DFT results

Sn3Se2Te (space group Immm, no. 71) by DFT-PBEsol (remark: doubtful: it includes the strain energy of another functional's geometry) → formation energy -0.37 eV/atom
ZrTaC2 (space group P2/m, no. 10) by PBE+rVV10L (remark: doubtful: it includes the strain energy of another functional's geometry) → formation energy -0.84 eV/atom
AlYLu2O6 (space group R32, no. 155) by DFT-PBEsol → formation energy -3.35 eV/atom
ordered SnS0.5Te0.5 (space group P4/mmm, no. 123) by DFT-PBE → formation energy -0.27 eV/atom
TiNbO4 (space group P-4m2) by MACE-MPA-0 (machine-learned potential) → formation energy -2.76 eV/atom
HgPbBi2 (space group P3m1, no. 156) by PET-MAD-S 1.6 (machine-learned potential) → formation energy 0.16 eV/atom
ordered In0.25Ga0.25Al0.5Sb (space group P1, no. 1), P1 chemical order, 58% hetero-pairs by r2SCAN+D3(BJ) (remark: doubtful: it includes the strain energy of another functional's geometry) → formation energy -0.20 eV/atom
PbFeO2 (space group P4/mmm) by DFT-PBEsol (remark: doubtful) → formation energy -0.49 eV/atom
LiAc4HgGe2 (space group R-3m) by PET-MAD-S 1.6 (machine-learned potential) → formation energy -0.47 eV/atom
Nb2O5 (space group Cmmm, no. 65) by DFT-PBEsol → formation energy -2.69 eV/atom; vs expt.: Nb2O5 (monoclinic): formation enthalpy = -1897 kJ/mol (298 K)
Pb2CdTe3 (space group P-3m1, no. 164) by DFT-PBE → formation energy -0.36 eV/atom
HfNb3Si4 (space group Pm) by DFT-r2SCAN (remark: doubtful: it includes the strain energy of another functional's geometry) → formation energy -0.64 eV/atom
MgGd4Ga12 (space group Im-3m, no. 229) by PBE+U → formation energy -0.49 eV/atom
L12 TaIr3 (space group Pm-3m, no. 221) by vdW-DF2 → formation energy -0.66 eV/atom
MgSn3Zn2O6 (space group Pm, no. 6) by MACE-MPA-0+D3(BJ) (machine-learned potential) → formation energy -1.52 eV/atom
ordered Ge0.5Si2Sn0.5C2 (space group P3m1, no. 156) by DFT (LDA) (remark: doubtful: it includes the strain energy of another functional's geometry) → formation energy 0.27 eV/atom
Ca2TiVO6 (space group P4/mmm, no. 123) by DFT-PBE (remark: doubtful: it includes the strain energy of another functional's geometry) → formation energy -2.89 eV/atom
In2Ga3NAs4 (space group R3m, no. 160) by DFT-r2SCAN → formation energy -0.30 eV/atom
HfMoCN (space group R3m, no. 160) by PW91 (remark: doubtful: it includes the strain energy of another functional's geometry) → formation energy -0.90 eV/atom
anatase HfO2 by WC → formation energy -3.52 eV/atom; vs expt.: HfO2 (phase not stated): formation enthalpy = -3.85 eV/atom
Ni3Au (space group Pm-3m) by DFT (LDA) → formation energy 0.11 eV/atom
high quartz (SiO2) by DFT-PBE → formation energy -2.77 eV/atom; vs expt.: SiO2 (α): formation enthalpy = -910.7 kJ/mol, or -3.146 eV/atom (single crystal, 298.15 K, calorimetry)
LiAg3Al4O8 (space group C2) by DFT-r2SCAN (remark: doubtful: it includes the strain energy of another functional's geometry) → formation energy -2.33 eV/atom
RbAgAu6S4 (space group Cm, no. 8) by PBEsol+D3(BJ) (remark: doubtful: it includes the strain energy of another functional's geometry) → formation energy 0.05 eV/atom
In4PSb3 (space group Pmm2) by DFT-PBEsol → formation energy -0.08 eV/atom
PbZnSe2 (space group P3m1, no. 156) by DFT-PBE → formation energy -0.50 eV/atom
NiSi2 (space group P-3m1, no. 164) by DFT-PBE → formation energy -0.13 eV/atom; vs expt.: NiSi2 (Fm-3m): formation enthalpy = -87.7 kJ/mol (thermochemical value of Oelsen and Samson-Himmelstjerna)
Cs2PbBrI5 (space group I4mm, no. 107) by DFT-PBEsol → formation energy -1.08 eV/atom
SnGeSb4Se4Te4, sheet by DFT-PBE (remark: doubtful: it includes the strain energy of another functional's geometry) → formation energy -0.15 eV/atom
AlFe2Si (space group Fm-3m, no. 225) by SevenNet-0 (machine-learned potential) → formation energy -0.52 eV/atom
Na3Ag3CoO4 (space group P6_3mc, no. 186) by PBE+U → formation energy -0.87 eV/atom
Li2CuBr3 (space group P-3m1) by PBE+D3(BJ) → formation energy -1.32 eV/atom